{"compound": "cubic TiNiSb", "space_group": "F4̄3m", "method": "r2SCAN+D3", "heat of formation [eV per atom]": -0.57}
{"compound": "Mg2Cu", "space_group": "Fddd", "method": "DFT (PBEsol)", "V/N [Å^3/atom]": 17.6, "measured": "volume = 18.22 Å³/atom (diffraction)"}
{"compound": "MnP-type CrAs", "method": "RPBE", "compression modulus [GPa]": 75}
{"compound": "monoclinic YCl₃", "space_group": "C2/m", "method": "DFT (r2SCAN)", "calculated smallest direct gap [eV]": 5.37}
{"compound": "Bi4Ge3O12", "space_group": "I-43d", "system": "on the r2SCAN structure", "method": "G0W0@r2SCAN, plus r2SCAN's shift by spin-orbit coupling", "calculated band gap [eV]": 5.16, "measured": "band gap = 4.1 eV (eulytite, 298 K, approximate)"}
{"compound": "V2GeC", "space_group": "P63/mmc", "method": "r2SCAN, harmonic", "remark": "without LO-TO splitting", "top zone-centre optical mode [cm⁻¹]": 665}
{"compound": "trigonal MnI₂", "space_group": "P3̄m1", "method": "HSEsol", "V/N [Å^3/atom]": 34.1}
{"compound": "hetaerolite (ZnMn₂O₄)", "method": "PBE+D3", "remark": "the highest of several in any direction", "long-wavelength LO phonon frequency ωLO [cm⁻¹]": 669}
{"compound": "Cs2CdGe3S8", "space_group": "P212121", "method": "DFT (PBEsol)", "V/N [Å^3/atom]": 28.6, "measured": "volume = 28.32 Å³/atom (293 K, diffraction)"}
{"compound": "Cs2ZnGe3Te8", "space_group": "P212121", "method": "RPBE", "remark": "it relaxed far from the starting structure", "a-axis length [Å]": 8.528, "lattice parameter b [Å]": 16.683, "lattice parameter c [Å]": 19.117, "measured": "a = 8.134, b = 13.114, c = 18.826 Å (293 K, diffraction, on the paper's own axes)"}
{"compound": "CoTiO3", "space_group": "R-3", "system": "on the r2SCAN+U structure", "method": "r2SCAN+U with independent particles and r2SCAN+U's gap, where absorption reaches 1 per μm", "calculated optical gap E_opt [eV]": 2.96, "measured": "band gap = 2.28 eV"}
{"compound": "calcite-type CdCO₃", "method": "DFT-LDA", "G_iso [GPa]": 38.0, "E (polycrystalline average) [GPa]": 103, "aggregate Poisson's ratio": 0.355, "C11 [GPa]": 216, "C12 [GPa]": 117, "C13 [GPa]": 92.9}
{"compound": "Cs2CO3", "space_group": "P21/c", "method": "HSE06+D3", "a-axis length [Å]": 6.117, "lattice parameter b [Å]": 10.352, "lattice parameter c [Å]": 7.804, "β angle [°]": 97.36}
{"compound": "AlB2-type MnB₂", "space_group": "P6/mmm", "method": "optB86b-vdW", "V/N [Å^3/atom]": 7.6, "measured": "volume = 7.93 Å³/atom (diffraction)"}
{"compound": "orthorhombic Re₂O₇", "space_group": "P2₁2₁2₁", "method": "rVV10", "V/N [Å^3/atom]": 14.5, "measured": "volume = 14.38 Å³/atom (diffraction)"}
{"compound": "orthorhombic K₂CuNbS₄", "space_group": "Fddd", "method": "HSEsol", "V/N [Å^3/atom]": 25.8, "measured": "volume = 26.50 Å³/atom (diffraction)"}
{"compound": "rock-salt GdAs", "method": "r2SCAN+D4", "remark": "in its own antiferromagnetic order", "magnetic moment per atom [μB/atom]": 0.00}
{"compound": "A-La₂O₃", "method": "SCAN", "C33 [GPa]": 135, "C44 [GPa]": 63.4, "C66 [GPa]": 44.0}
{"compound": "chalcopyrite AgFeSe₂", "space_group": "I4̄2d", "method": "B3LYP", "calculated band gap [eV]": 1.92, "measured": "band gap = 0.23 eV (chalcopyrite)"}
{"compound": "Th3P4-type Nd₃Te₄", "system": "on the HSE06 structure", "method": "PBEsol-1/2", "remark": "4f levels left out", "calculated band gap [eV]": 0.00}
{"compound": "cubic ZrB₁₂", "space_group": "Fm3̄m", "method": "vdW-DF-cx", "compression modulus [GPa]": 233, "measured": "bulk modulus = 234 GPa (from elastic constants measured at low temperature)"}
{"compound": "orthorhombic BaMgF₄", "space_group": "Cmc2₁", "method": "DFT (PBE)", "a-axis length [Å]": 4.145, "lattice parameter b [Å]": 14.913, "lattice parameter c [Å]": 5.915, "measured": "a = 4.119, b = 14.476, c = 5.813 Å (100 K, diffraction, on the paper's own axes)"}
{"compound": "tetragonal FeTe", "method": "vdW-DF2", "remark": "in its own antiferromagnetic order", "magnetic moment per atom [μB/atom]": 0.00}
{"compound": "monoclinic NiP₂", "space_group": "C2/c", "method": "revPBE", "calculated band gap [eV]": 0.36, "measured": "band gap = 0.5 eV (monoclinic, polycrystal, thermal gap, extrapolated to 0 K, resistivity versus temperature)"}